Computed values

SCAN+rVV10 gives MgSiO$_3$ (C2/m) (remark: doubtful: it includes the strain energy of another functional's geometry) a formation energy of -3.15 eV per atom. Experimentally, MgSiO3 (enstatite, Pbca) has a formation enthalpy of -1548.9 kJ/mol, or -3.2107 eV/atom (298 K). r2SCAN gives CsK$_3$H$_4$ (I4/mmm) (+1.6% biaxial strain in the (001) plane) (remark: without LO-TO splitting) a highest zone-center phonon of 709 cm⁻¹. PBEsol gives RbAuF6 (R-3m) a lowest optical phonon at the zone centre (negative if imaginary) of -33.75 cm⁻¹, a mean electronic relative permittivity of 2.399, a long-wavelength refractive index (mean over directions) of 1.549 and a birefringence (extraordinary less ordinary index) of 0.042. AM05 predicts that Mg$_2$Cu (P6$_3$/mmc) has a density of states within about 0.2 eV of the Fermi level of 0.302 states/eV per atom. AM05 predicts that ScRh$_3$ (P6$_3$/mmc) has a formation energy of -0.53 eV per atom. Experimentally, ScRh3 (Pm-3m) has a formation enthalpy of -207 kJ/mol (give or take 0.015, by direct synthesis calorimetry). r2SCAN predicts that PoTeSe$_4$ (C2) has an electron effective mass of 0.14 electron masses. r2SCAN predicts that orthorhombic Ag$_3$Sn (+0.75% uniaxial strain along [010]) has a density of states within about 0.2 eV of the Fermi level of 0.249 states/eV per atom, an energy relative to the unstrained cell of 0.290 meV/atom and a uniaxial stress, positive in tension of 0.516 GPa. PET-OMat-S (machine-learned potential) gives YIr (P6$_3$/mmc) a lowest optical phonon at the zone centre (negative if imaginary) of 70.27 cm⁻¹. LDA predicts that Y$_2$ZrC$_2$N (C2/m) has a density of states within about 0.4 eV of the Fermi level of 0.422 states/eV per atom. PBEsol predicts that MgZnO2 (P-4m2) (at 4.5 GPa) (remark: without LO-TO splitting) has a highest zone-center phonon of 570 cm⁻¹. PBEsol+D3(BJ) gives wurtzite ZnS (P6$_3$mc) (-1% biaxial strain in the (10-10) plane) a theoretical smallest direct gap of 2.105 eV. In the lab, unstrained ZnS (2H, P63mc) shows a band gap of 3.91 eV (2 K, gap at Gamma). PBEsol predicts that AgCu$_5$ (P$\bar{6}$2m) has a formation energy of 0.07 eV per atom. PBEsol predicts that Ba$_2$OTe (P4/nmm) (+1.5% shear strain between [001] and [100]) has a theoretical smallest direct gap of 1.688 eV. When unstrained Ba2OTe (P4/nmm) is measured, the optical gap is 3.0 eV (approximate value). HSE06+D3(BJ) gives PtSe2 (R-3m) (at 1 GPa) (remark: doubtful: the gap is so narrow that the bands may be crossed or inverted) a theoretical smallest direct gap of 1.161 eV. r²SCAN+D3(BJ)-ATM gives AlGa3SiO8 (Cm) a mean electronic relative permittivity of 3.324 and a long-wavelength refractive index (mean over directions) of 1.823. r2SCAN gives AgBSiO$_4$ (I$\bar{4}$) a formation energy of -2.22 eV per atom.